Computed values

With HSE06, we obtain for ordered Mo$_{0.5}$W$_{0.5}$Si$_{2}$ (No. 65) an average volume per atom of 13.3 Å³ per atom. Calculations on CaPtIn$_{2}$ (No. 63) with PET-OMat-S (machine-learned potential) yield an average volume per atom of 23.3 Å³ per atom. Calculations on Ga$_{6}$N$_{2}$P$_{3}$As (No. 156) (+3% (0001) biaxial strain) with HSE06 yield an average volume per atom of 18.5 Å³ per atom. With SG4, we obtain for TaIr$_{2}$Cu (No. 123) an average volume per atom of 14.2 Å³ per atom. With AM05, we obtain for rocksaline MgMoN$_{2}$ an average volume per atom of 9.5 Å³ per atom. As measured, MgMoN2 (P63/mmc) has a volume of 9.68 Å³/atom (298 K, diffraction). With PBEsol, we obtain for Ce2N2Te (P-3m1) an average volume per atom of 19.7 Å³ per atom. Calculations on LaCu$_{2}$BiO$_{2}$Se$_{2}$ (No. 99) (+0.5% (100) biaxial strain) with HSE06 yield an average volume per atom of 17.9 Å³ per atom. With r2SCAN, we obtain for ordered PbSe$_{0.5}$Te$_{0.5}$ (No. 164) an average volume per atom of 39.6 Å³ per atom. Calculations on ordered GaTe$_{0.5}$S$_{0.5}$ (No. 160) with r²SCAN+D3(BJ)-ATM yield an average volume per atom of 21.6 Å³ per atom. Calculations on Cs$_{2}$LiAlCl$_{6}$ (No. 225) with r2SCAN yield an average volume per atom of 25.7 Å³ per atom. With rVV10, we obtain for InBr$_{2}$Cl (No. 5) an average volume per atom of 30.1 Å³ per atom. Calculations on Na$_{2}$LiTl$_{2}$Br$_{5}$ (No. 12) with HSEsol yield an average volume per atom of 28.9 Å³ per atom. With PET-OMat-S (machine-learned potential), we obtain for BaAu2BAs (I4mm) an average volume per atom of 24.2 Å³ per atom. Calculations on NiWF6 (R-3) with HSE12s yield an average volume per atom of 13.7 Å³ per atom. Calculations on Mg$_{2}$Zn$_{3}$Se$_{4}$Te (No. 44) (at 8 GPa) with LDA yield an average volume per atom of 21.8 Å³ per atom. With LDA, we obtain for WMoRhRu (No. 47) an average volume per atom of 14.1 Å³ per atom.